Simulation summary

## trigonal Sc₂H₂FBr₃ (No. 156), +4.5% shear strain between [11-20] and [0001]
GW (G₀W₀@r²SCAN) results
computed band gap: 4.90 eV

## trigonal Ta₂WSi₃C₆ (No. 156)
vdW-DF3-opt1 results
computed band gap: 0.00 eV

## monoclinic ordered Sn₀.₅Ge₀.₅Se₀.₂₅S₀.₂₅Te₀.₅ (No. 6), at 1 GPa
hybrid DFT (HSE06) results
computed band gap: 0.48 eV

## trigonal HfMo₃Se₂Te₆ (No. 156), +2.4% uniaxial strain along [0001], other dimensions held
r²SCAN+rVV10 results
computed band gap: 0.00 eV

## Fe6CAs2 (P-31m), at 10 GPa
hybrid DFT (HSE06) results
remark: doubtful: it relaxed to a cell whose proportions differ from the given one's by over 8%
computed band gap: 0.00 eV

## trigonal ordered Zn₀.₅Hg₀.₅S₀.₅Se₀.₅ (No. 156), -3% biaxial strain in the (10-10) plane
DFT (r2SCAN) results
computed band gap: 0.72 eV

## rhombohedral SrCu₃ (No. 166)
HSE12s results
computed band gap: 0.00 eV

## orthorhombic ZnAl₂O₄ (No. 63)
GW (G₀W₀@r²SCAN) results
computed band gap: 6.14 eV

## 2H-ScCuO₂
CAM-B3LYP results
computed band gap: 6.93 eV
expt.: ScCuO2 (phase not stated): optical gap 3.3 eV

## cubic NbO (No. 221)
DFT-PBEsol results
computed band gap: 0.00 eV
expt.: band gap 0 eV (a metal, no gap)

## bcc Ar, at 2 GPa
HSE06+D3 results
computed band gap: 10.57 eV
expt.: Ar (solid, Fm-3m) at ambient pressure: band gap 14.16 eV (4.2 K, exciton absorption series limit)

## Mg3TaAu4 (P4/mmm)
hybrid DFT (HSE06) results
computed band gap: 0.00 eV